| Formula | Symmetry | Case | Functional | Average volume per atom [Å³ per atom] | measured |
|---|---|---|---|---|---|
| LaIr2P2 | I4/mmm | at 6 gigapascals | HSE06 | 17.1 | - |
| Ba4SrTe5 | I4/mmm | - | HSE06 | 42.5 | - |
| Hf2SnSb3 | P-4m2 | (100) plane strained biaxially by +1.5% | HSE06 | 24.0 | - |
| Al3As2Sb | P3m1 | (0001) plane strained biaxially by +1% | r2SCAN | 25.4 | - |
| MgZrN2 | R-3m | at 5 gigapascals | rSCAN | 11.1 | - |
| YScAg4 | C2/m | +1.5% biaxial strain in the (010) plane | r2SCAN | 20.1 | - |
| Sc2Se2Te | R3m | - | rVV10 | 26.3 | - |
| Hf2MnPd | Fm-3m | - | LDA | 15.9 | - |
| HfRuCoZn | F-43m | - | MACE-MPA-0 (machine-learned potential) | 14.6 | - |
| Mg2CdTe2Se | Cmc2_1 | - | WC | 31.8 | - |
| monoclinic Cu2GeS3 | - | (001) plane strained biaxially by -0.75% | HSE06 | 18.4 | - |
| RhMn | Pm-3m | - | SOGGA11 | 14.3 | volume = 14.10 Å³/atom (diffraction) |
| Pt2Au | Immm | - | PET-OMat-S (machine-learned potential) | 16.3 | - |
| SrHN | I4mm | - | WC | 14.0 | - |
| HfAu6Ga | P4/mmm | - | r2SCAN | 17.9 | - |
| MgHg5Se4Te2 | P3m1 | (0001) plane strained biaxially by -2% | r2SCAN | 30.3 | - |
| Cd2Hg2ZnSe5 | Imm2 | - | PBEsol | 27.2 | - |
| hexagonal Ga2S3 | P6_1 | (11-20) plane strained biaxially by -1% | PET-OMat-S (machine-learned potential) | 22.5 | unstrained Ga2S3 (Cc): volume = 21.34 Å³/atom (294 K, diffraction) |
| NaCaLuH6 | P-6 | - | HSE06 | 10.9 | - |
| AgAlTe2 | P3m1 | - | LC-ωPBE | 25.6 | AgAlTe2 (I-42d): volume = 29.31 Å³/atom (diffraction) |
| LiAgAl2Te4 | I-42m | - | PBEsol | 29.4 | - |
| V2Al3 | C2/m | [001] axis strained uniaxially by +1% | PET-OMAD-S (machine-learned potential) | 14.3 | - |
| TiAs2O6F2 | P-3 | - | SCAN+rVV10 | 13.7 | - |
| NaLiSrSiO4 | I-4 | (001) plane strained biaxially by -2% | r²SCAN+D4 | 11.7 | - |